When NbCrAlC (P63mc, no. 186) is calculated with PET-OMat-S (machine-learned potential), the modulus of rigidity (Hill average) is 105.2 GPa, the Young's modulus E in the Hill approximation is 257.5 GPa, the C11 is 289.0 GPa, the C12 is 81.60 GPa, the C13 is 101.1 GPa and the C33 is 253.9 GPa.
When In2GeSiO7 (Cm, no. 8) is calculated with MACE-MPA-0 (machine-learned potential), the modulus of rigidity (Hill average) is 51.87 GPa, the Young's modulus E in the Hill approximation is 137.2 GPa, the polycrystalline Poisson's ratio ν (Hill average) is 0.323, the isotropic aggregate VP is 6.202 km s⁻¹, the transverse elastic wave velocity in the polycrystal is 3.171 km s⁻¹ and the elastic Debye temperature θD is 450.4 K.
When HfZrAs2P2 (Pm, no. 6) is calculated with PET-MAD-S 1.6 (machine-learned potential), the modulus of rigidity (Hill average) is 72.59 GPa and the Young's modulus E in the Hill approximation is 179.7 GPa.
We ran SevenNet-l3i5 (machine-learned potential) on RuNiGeSi (Pmn21, no. 31) and found that its modulus of rigidity (Hill average) is 57.10 GPa and its Young's modulus E in the Hill approximation is 154.8 GPa.
We ran r²SCAN on In2GaSb2As (Imm2, no. 44) (remark: doubtful) and found that its modulus of rigidity (Hill average) is 27.16 GPa, its Young's modulus E in the Hill approximation is 68.96 GPa, its polycrystalline Poisson's ratio ν (Hill average) is 0.270, its empirically estimated Vickers hardness is 4.101 GPa, its isotropic aggregate VP is 3.933 km s⁻¹ and its transverse elastic wave velocity in the polycrystal is 2.209 km s⁻¹.
When CsCdBr3 (Pm-3m) (on the lattice of CsPbBr3) is calculated with PBEsol+D3, the modulus of rigidity (Hill average) is 8.74 GPa, the Young's modulus E in the Hill approximation is 20.88 GPa, the C11 is 21.17 GPa, the C12 is 6.53 GPa and the C44 is 9.83 GPa. Experimentally, unstrained CsCdBr3 (P63/mmc) has a shear modulus of 4.5 GPa (G44 = G55, approximate).
We ran MACE-MPA-0 (machine-learned potential) on KBiNb2O6 (Fm-3m) and found that its modulus of rigidity (Hill average) is 63.70 GPa, its Young's modulus E in the Hill approximation is 168.3 GPa, its C11 is 273.0 GPa, its C12 is 98.44 GPa, its C44 is 51.48 GPa and its polycrystalline Poisson's ratio ν (Hill average) is 0.321.
When Ru2IrNi (P3m1, no. 156) is calculated with PET-OMat-S (machine-learned potential), the modulus of rigidity (Hill average) is 131.2 GPa, the Young's modulus E in the Hill approximation is 339.1 GPa, the C11 is 482.3 GPa, the C12 is 172.0 GPa, the C13 is 163.4 GPa and the C33 is 490.7 GPa.
We ran PBEsol on GaAlAs2 (P3m1, no. 156) and found that its modulus of rigidity (Hill average) is 40.11 GPa, its Young's modulus E in the Hill approximation is 101.3 GPa, its C11 is 130.3 GPa, its C12 is 47.74 GPa and its C13 is 33.02 GPa.
When Ta4NbCrC4 (C2/m) is calculated with PET-OMat-S (machine-learned potential), the modulus of rigidity (Hill average) is 132.5 GPa, the Young's modulus E in the Hill approximation is 336.4 GPa, the polycrystalline Poisson's ratio ν (Hill average) is 0.269, the isotropic aggregate VP is 5.870 km s⁻¹, the transverse elastic wave velocity in the polycrystal is 3.299 km s⁻¹ and the elastic Debye temperature θD is 470.9 K.
We ran PBEsol on Sn4SeTe3 (P4/mmm, no. 123) (cell parameters taken from Pb4SeTe3) and found that its modulus of rigidity (Hill average) is 24.90 GPa, its Young's modulus E in the Hill approximation is 60.21 GPa, its C11 is 66.64 GPa, its C12 is 35.37 GPa, its C13 is 2.77 GPa and its C33 is 95.41 GPa.
When Pr2SnAu2 (P4/mbm, no. 127) is calculated with PET-OMat-S (machine-learned potential), the modulus of rigidity (Hill average) is 26.32 GPa, the Young's modulus E in the Hill approximation is 69.93 GPa, the C11 is 96.12 GPa, the C12 is 49.88 GPa, the C13 is 55.16 GPa and the C33 is 99.14 GPa.
We ran PBEsol on AuAgI2 (R3m) and found that its modulus of rigidity (Hill average) is 6.66 GPa, its Young's modulus E in the Hill approximation is 18.92 GPa, its C11 is 52.04 GPa, its C12 is 36.28 GPa and its C13 is 31.51 GPa.
We ran PET-OMat-S (machine-learned potential) on Fe3B (triiron boride) (Cmcm, no. 63) and found that its modulus of rigidity (Hill average) is 104.3 GPa, its Young's modulus E in the Hill approximation is 258.9 GPa, its polycrystalline Poisson's ratio ν (Hill average) is 0.242, its isotropic aggregate VP is 6.338 km s⁻¹, its transverse elastic wave velocity in the polycrystal is 3.699 km s⁻¹ and its elastic Debye temperature θD is 572.4 K. As measured, Fe3B (amorphous) has a Young's modulus of 175.5 GPa (293 K) and a Poisson's ratio of 0.32 (293 K).
When MnCo3 (P4/mmm, no. 123) is calculated with MEAM (force field), the modulus of rigidity (Hill average) is 45.71 GPa, the Young's modulus E in the Hill approximation is 126.8 GPa, the C11 is 198.1 GPa, the C12 is 186.6 GPa, the C13 is 177.4 GPa and the C33 is 208.2 GPa.
When Pb2Cd2SnS5 (R3m, no. 160) is calculated with PET-OMAD-S (machine-learned potential), the modulus of rigidity (Hill average) is 25.44 GPa, the Young's modulus E in the Hill approximation is 67.20 GPa, the C11 is 90.65 GPa, the C12 is 43.14 GPa, the C13 is 51.20 GPa and the C33 is 90.35 GPa.
We ran MACE-MPA-0 (machine-learned potential) on MoB2 (P63/mmc) and found that its modulus of rigidity (Hill average) is 140.4 GPa, its Young's modulus E in the Hill approximation is 339.9 GPa, its C11 is 317.2 GPa, its C12 is 104.0 GPa, its C13 is 105.2 GPa and its C33 is 545.0 GPa. When MoB2 (phase not stated) is measured, the Young's modulus is 569 GPa.
We ran PET-OMat-S (machine-learned potential) on Zr5SiN8 (I-4, no. 82) and found that its modulus of rigidity (Hill average) is 29.31 GPa, its Young's modulus E in the Hill approximation is 80.75 GPa, its C11 is 145.2 GPa, its C12 is 131.4 GPa, its C13 is 61.32 GPa and its C33 is 191.6 GPa.
When Al2PAs (Pmn21, no. 31) is calculated with GFN1-xTB (tight binding), the modulus of rigidity (Hill average) is 33.41 GPa and the Young's modulus E in the Hill approximation is 86.26 GPa.
We ran PET-MAD-S 1.6 (machine-learned potential) on TaZr3Si2Ge2 (Pm, no. 6) and found that its modulus of rigidity (Hill average) is 79.58 GPa, its Young's modulus E in the Hill approximation is 200.1 GPa, its polycrystalline Poisson's ratio ν (Hill average) is 0.257, its isotropic aggregate VP is 5.591 km s⁻¹, its transverse elastic wave velocity in the polycrystal is 3.197 km s⁻¹ and its elastic Debye temperature θD is 407.4 K.
We ran PBEsol on Cs2AgInBr3Cl3 (Cmcm, no. 63) (remark: doubtful) and found that its modulus of rigidity (Hill average) is 11.50 GPa, its Young's modulus E in the Hill approximation is 29.89 GPa, its polycrystalline Poisson's ratio ν (Hill average) is 0.300, its isotropic aggregate VP is 2.975 km s⁻¹, its transverse elastic wave velocity in the polycrystal is 1.591 km s⁻¹ and its elastic Debye temperature θD is 169.3 K.
When B1 aluminum nitride is calculated with PBEsol, the modulus of rigidity (Hill average) is 227.0 GPa, the Young's modulus E in the Hill approximation is 528.5 GPa, the C11 is 452.6 GPa, the C12 is 167.2 GPa and the C44 is 309.8 GPa. Experimentally, AlN (P63mc) has a shear modulus of 130 GPa (polycrystal, ultrasonic) and a Young's modulus of 310 GPa (ceramic, 99.8% pure).
We ran PBE on CsSnClBr2 (P4/mmm) and found that its modulus of rigidity (Hill average) is 9.12 GPa, its Young's modulus E in the Hill approximation is 23.84 GPa, its C11 is 44.54 GPa, its C12 is 7.36 GPa and its C13 is 8.41 GPa.
We ran PBE+D3(BJ) on SnPtS4 (P3m1, no. 156) and found that its modulus of rigidity (Hill average) is 26.86 GPa, its Young's modulus E in the Hill approximation is 66.95 GPa, its C11 is 157.6 GPa, its C12 is 46.24 GPa and its C13 is 18.16 GPa.